Calculated properties

## PtLiSi [F-43m], +2% biaxial strain in the (001) plane
PBEsol results
DOS near E_F (about ±0.2 eV): 0.439 states/eV per atom
⟨v_F⟩: 8.232 10⁵ m/s
strain energy per atom: 3.728 meV/atom
⟨σ_∥⟩ (tension positive): 2.210 GPa

## Na2TaNbO6 [R-3]
SevenNet-l3i5 (machine-learned potential) results
remark: doubtful: the cell is unstable against strain in DFT
bulk modulus B: 129 GPa

## Ag4GeCS6 [Cm]
PBE+D3(BJ) results
remark: doubtful: it includes the strain energy of another functional's geometry
formation energy per atom: -0.02 eV atom⁻¹

## Nb3TaCN3 [Pmm2]
r2SCAN results
formation energy per atom: -1.04 eV atom⁻¹

## Ga3Sb2PAs4 [R3m]
PBE results
DOS near E_F (about ±0.2 eV): 0.237 states/eV per atom

## beta-trisilicon tetranitride [P6_3/m]
PBE+D2 results
volume per atom: 10.5 A^3/atom
experiment: volume = 10.39 Å³/atom (200 K, diffraction)

## GaAlN2 [Cm], +1% biaxial strain in the (001) plane
PBE results
hole effective mass m_h* harmonically averaged over directions: 0.570 mₑ
strain energy per atom: 2.368 meV/atom
⟨σ_∥⟩ (tension positive): 3.457 GPa

## ReRu [P3m1], -3% biaxial strain in the (0001) plane
PBEsol results
DOS near E_F (about ±0.2 eV): 0.744 states/eV per atom
strain energy per atom: 67.79 meV/atom
⟨σ_∥⟩ (tension positive): -27.80 GPa

## NiFe [C2/m], -1.6% uniaxial strain along [001]
WC results
DOS near E_F (about ±0.2 eV): 0.868 states/eV per atom
⟨v_F⟩: 2.995 10⁵ m/s
spin polarization near the Fermi level: -60.97 %
maximum local spin moment: 2.624 μ_B
experiment: unstrained Fe0.5Ni0.5 (alloy, Fm-3m): ordered moment = 2.6 μB (for Fe, neutron diffraction and magnetometry)

## wurtzite gallium(III) antimonide [P6_3mc], +0.5% biaxial strain in the (0001) plane
PBEsol results
volume per atom: 28.8 A^3/atom

## GeSiO4 [Cmmm], +1.6% biaxial strain in the (001) plane
PBEsol results
strain energy per atom: 5.317 meV/atom
⟨σ_∥⟩ (tension positive): 6.407 GPa

## Fe2IrNi [P4/mmm]
PET-OMat-S (machine-learned potential) results
C11: 174.1 GPa
C12: 173.9 GPa
C13: 133.2 GPa
C33: 266.2 GPa
C44: 97.05 GPa

## Co3NiCu [R3m], -0.8% uniaxial strain along [0001]
SevenNet-0 (machine-learned potential) results
volume per atom: 11.1 A^3/atom

## BaIn2 [P4/nmm], -1.5% uniaxial strain along [110]
PBEsol results
volume per atom: 32.9 A^3/atom

## ScY2AlO6 [R3]
WC results
remark: doubtful
conduction-band effective mass: 1.71 mₑ

## GeSnSSe [R3m]
PBE0 results
remark: doubtful: the step to a band edge, which was taken from another method's bands, may not hold here
calculated VBM–CBM gap: 0.40 eV

## Al3AsSb2 [P3m1], -3% biaxial strain in the (11-20) plane
PBE0 results
calculated direct band gap: 1.529 eV

## InGaNSb [P3m1]
PBEsol results
volume per atom: 21.4 A^3/atom

## wurtzite aluminium antimonide, -0.75% biaxial strain in the (10-10) plane
PBEsol results
strain energy per atom: 1.162 meV/atom
⟨σ_∥⟩ (tension positive): -0.822 GPa

## CrMoN2 [Pmm2]
MACE-MPA-0 (machine-learned potential) results
remark: without LO-TO splitting
highest Γ-point phonon frequency: 536 1/cm

## Sn2GeSiO8 [Cmmm]
PBE results
a: 6.427 Å
b: 6.566 Å
c-axis length: 6.070 Å
calculated density: 6.043 g/cm3
average nearest-neighbor distance: 1.882 Å

## L10 PtPd
rVV10 results
remark: without LO-TO splitting
highest Γ-point phonon frequency: 195 1/cm

## TiCoIrAl [Pmmm]
MACE-MPA-0 (machine-learned potential) results
lowest zone-centre optic mode frequency (negative when imaginary): 133.4 1/cm

## B1 sodium bromide
PBEsol results
formation energy per atom: -1.67 eV atom⁻¹
experiment: formation enthalpy = -1.87 eV/atom (cubic, 298 K)

## TiMoAl6 [P4/mmm], +2% uniaxial strain along [001], other dimensions held
PBE results
average nearest-neighbor distance: 2.697 Å
shortest Al nearest-neighbour distance: 2.697 Å
maximum distance from Al to its first-shell neighbors: 2.892 Å

## WMoS2Se2 [Pm]
rev-vdW-DF2 results
volume per atom: 19.3 A^3/atom

## Co6Zn2BN [P4/mmm]
HSE06 results
magnetic moment per atom: 0.80 μ_B/atom

## famatinite-type Cu3AsSe4, +0.75% biaxial strain in the (100) plane
PET-OMAD-S (machine-learned potential) results
strain energy per atom: 0.472 meV/atom
⟨σ_∥⟩ (tension positive): 0.491 GPa

## AlBNAs [P3m1]
LAK results
volume per atom: 12.6 A^3/atom

## EuFe6Ga2Ge4 [P6/mmm]
PBE+U results
maximum local spin moment: 6.720 μ_B

## HFeO2 [P-1]
LDA results
conduction-band effective mass: 4.59 mₑ

## body-centered cubic elemental tantalum, +1% biaxial strain in the (001) plane
spline MEAM (force field) results
strain energy per atom: 2.944 meV/atom
⟨σ_∥⟩ (tension positive): 2.511 GPa